r2SCAN meta-GGA gives trigonal AlBr$_{2}$I (P3$_{1}$12, trigonal) a V/N of 29.1 Å3/atom. r²SCANh gives hexagonal AuCs$_{3}$O (P6$_{3}$/mmc, hexagonal) a V/N of 37.8 Å3/atom. Measurements on it find a volume of 37.49 Å³/atom (diffraction). r2SCAN meta-GGA predicts that monoclinic BaIrTe$_{3}$ (Pc, monoclinic) has a V/N of 34.1 Å3/atom. r²SCAN+rVV10 predicts that trigonal BrMg$_{2}$SbSe$_{3}$ (P$\bar{3}$m1, trigonal) has a V/N of 29.6 Å3/atom. r²SCAN+U gives triclinic Al$_{2}$NiO$_{5}$ (P$\bar{1}$, triclinic) a V/N of 8.9 Å3/atom. GGA-PBEsol predicts that cubic FeGa$_{6}$La$_{2}$ (Fm$\bar{3}$m, cubic) has a V/N of 19.1 Å3/atom. r²SCAN+rVV10 predicts that monoclinic Be$_{2}$MnSb (P2$_{1}$, monoclinic) has a V/N of 14.7 Å3/atom. r2SCAN meta-GGA predicts that monoclinic Mg$_{3}$N$_{4}$Ta$_{2}$ (Cm, monoclinic) has a V/N of 11.5 Å3/atom. r2SCAN meta-GGA predicts that trigonal In$_{2}$O$_{4}$Zn$_{3}$ (P$\bar{3}$m1, trigonal) has a V/N of 14.3 Å3/atom. r2SCAN meta-GGA predicts that rhombohedral Fe$_{2}$Mn$_{3}$Ni$_{4}$O$_{16}$Si$_{3}$ (R3m, rhombohedral) has a V/N of 9.9 Å3/atom. r²SCAN+U predicts that orthorhombic Ag$_{2}$HfO$_{5}$V (Pna2$_{1}$, orthorhombic) has a V/N of 13.5 Å3/atom. r²SCAN+rVV10 predicts that triclinic O$_{5}$Ru$_{2}$Y (P$\bar{1}$, triclinic) (no spin) has a V/N of 11.3 Å3/atom. r2SCAN meta-GGA gives tetragonal Fe$_{12}$Ta$_{3}$V$_{2}$Y (I$\bar{4}$m2, tetragonal) a V/N of 13.7 Å3/atom. r2SCAN meta-GGA predicts that orthorhombic BMn$_{2}$Tc (Pnma, orthorhombic) has a V/N of 11.1 Å3/atom. r2SCAN meta-GGA gives cubic RuSeZr (F$\bar{4}$3m, cubic) a V/N of 18.7 Å3/atom. r2SCAN meta-GGA predicts that orthorhombic Al$_{2}$NO$_{5}$ThY (Pmc2$_{1}$, orthorhombic) has a V/N of 10.7 Å3/atom. r²SCAN+rVV10 gives orthorhombic NiPtS$_{2}$ (Pmmm, orthorhombic) a V/N of 16.9 Å3/atom. r²SCAN+U gives monoclinic HfMoO$_{4}$ (P2/c, monoclinic) a V/N of 11.9 Å3/atom. r2SCAN meta-GGA predicts that tetragonal N$_{2}$TiY$_{2}$ (P4/nmm, tetragonal) has a V/N of 15.6 Å3/atom. r²SCAN+rVV10 predicts that monoclinic O$_{7}$Sn$_{2}$W (P2$_{1}$, monoclinic) has a V/N of 11.8 Å3/atom. r2SCAN meta-GGA gives Co9Se8 (Fm-3m) a V/N of 16.6 Å3/atom. r2SCAN meta-GGA predicts that triclinic O$_{5}$ScYZr (P1, triclinic) has a V/N of 12.6 Å3/atom. r2SCAN meta-GGA predicts that rhombohedral Ba$_{2}$FeMnO$_{12}$Sr$_{2}$TaW (R3, rhombohedral) has a V/N of 13.2 Å3/atom. r²SCANh gives cubic Na$_{7}$O$_{6}$V (P2$_{1}$3, cubic) a V/N of 13.8 Å3/atom. r²SCAN+rVV10 predicts that tetragonal Bi$_{2}$Cd$_{2}$Na$_{4}$O (I4/mmm, tetragonal) has a V/N of 22.8 Å3/atom. r2SCAN meta-GGA predicts that orthorhombic Al$_{2}$O$_{5}$Ru (Pnnm, orthorhombic) has a V/N of 11.7 Å3/atom. r2SCAN meta-GGA predicts that hexagonal AsCCr$_{2}$ (P6$_{3}$/mmc, hexagonal) has a V/N of 11.9 Å3/atom. r²SCAN+rVV10 predicts that rhombohedral CaCl$_{12}$Cr$_{3}$Rb$_{4}$ (R$\bar{3}$, rhombohedral) has a V/N of 25.9 Å3/atom. r2SCAN meta-GGA gives Fe3CoAl4 (I4/mmm) a V/N of 12.2 Å3/atom. r²SCAN+rVV10 predicts that tetragonal AsCu$_{3}$P (P4/nmm, tetragonal) has a V/N of 14.6 Å3/atom. r²SCAN+U gives monoclinic CrNiO$_{2}$ (P2$_{1}$/m, monoclinic) a V/N of 11.0 Å3/atom. r2SCAN meta-GGA predicts that orthorhombic CrFe$_{5}$N$_{2}$Ti$_{6}$ (Imma, orthorhombic) has a V/N of 12.3 Å3/atom.